DFT results

| crystal | space group | system | theory | remark | result | measured |
|---|---|---|---|---|---|---|
| La-Y-Ag compound LaY3Ag2 | P4/mmm | - | AM05 | - | density of electronic states g(E) within roughly 0.2 eV on either side of the Fermi level 1.171 states/eV per atom | - |
| monoclinic silver carbonate | - | - | HSE06 | - | theoretical minimum vertical band gap 2.700 eV | - |
| Sn6STe5 | P-3m1 | -4.5% biaxial strain in the (10-10) plane | LDA | doubtful | energy relative to the unstrained structure 27.82 meV/atom | - |
| AlB3N3As | R3m | - | HSE06 | - | ΔHf -0.46 eV atom⁻¹ | - |
| AgGaSO5 | C2/c | - | MACE-MPA-0 (machine-learned potential) | without LO-TO splitting | highest Γ-point phonon frequency 1019 cm-1 | - |
| TeSe3O12 | P2 | - | r2SCAN | - | electron band mass 0.44 m₀ | - |
| alpha-tungsten diphosphide | - | +1.8% shear strain between [100] and [010] | PET-OMAD-S (machine-learned potential) | - | energy relative to the unstrained structure 1.485 meV/atom; shearing stress 1.836 GPa | - |
| Tl2SiCl6 | Fm-3m | - | PET-OMat-S (machine-learned potential) | - | ΔHf -1.26 eV atom⁻¹ | - |
| SnZnSeTe | P6_3mc | - | vdW-DF | without LO-TO splitting | highest Γ-point phonon frequency 212 cm-1 | - |
| LaCuSeTe | R-3m | - | r2SCAN | - | direction-averaged hole mass mh (harmonic mean) 0.732 m₀ | - |
| ordered P2Se0.25S0.75 | Cm | - | PET-MAD-S 1.6+D3(BJ) (machine-learned potential) | - | ΔHf -0.07 eV atom⁻¹ | - |
| Lu-Ru-Zn compound LuRuZn2 | I4/mmm | - | optB88-vdW | - | ΔHf -0.35 eV atom⁻¹ | - |
| SnV3C2Ge2 | Pmm2 | - | r2SCAN | doubtful | cell volume per atom 17.1 Å³/atom | - |
| Au-Mn-Zn compound AuMn2Zn | I-4m2 | - | PBEsol | not the ground state | cell volume per atom 14.3 Å³/atom | - |
| KSnH | Ama2 | -2% biaxial strain in the (001) plane | r2SCAN | - | lowest q = 0 optical phonon frequency ν_opt (minus sign if imaginary) 19.10 cm-1 | - |
| LaSi2NbO8 | I-4m2 | - | PET-OMat-S (machine-learned potential) | - | bulk elastic modulus 169 GPa | - |
| ordered Cs0.5Rb0.5Cu2VS4 | Pm | - | PET-OMAD-S+D3(BJ) (machine-learned potential) | - | ΔHf -0.90 eV atom⁻¹ | - |
| Mg3Hg3Se4Te2 | P3m1 | - | PBEsol | without LO-TO splitting | highest Γ-point phonon frequency 277 cm-1 | - |
| magnesium lead selenide (Mg3PbSe4) | Pmmm | - | PBEsol | - | bulk elastic modulus 61 GPa | - |
| omega-phase titanium | - | - | vdW-DF-cx | - | cell volume per atom 16.6 Å³/atom | Ti (P63/mmc): volume = 17.66 Å³/atom (diffraction) |
| lithium iron bromide (LiFeBr4) | I-4 | - | LAK | - | largest single-site spin moment (m_max) 3.888 Bohr magnetons | - |
| MgYAlSn2 | P3m1 | - | PBEsol | - | cell volume per atom 25.5 Å³/atom | - |
| Sn5GeSi3C3 | P31m | - | PBEsol | - | Vickers hardness HV from an empirical formula 5.517 GPa; polycrystalline P-wave velocity 4.887 km s⁻¹; transverse acoustic velocity vT in polycrystalline form 2.607 km s⁻¹; Debye temperature from elastic constants 318.1 K | - |
| ReMoSSe3 | P3m1 | - | HSE06+D3(BJ) | - | theoretical bandgap 0.00 eV | - |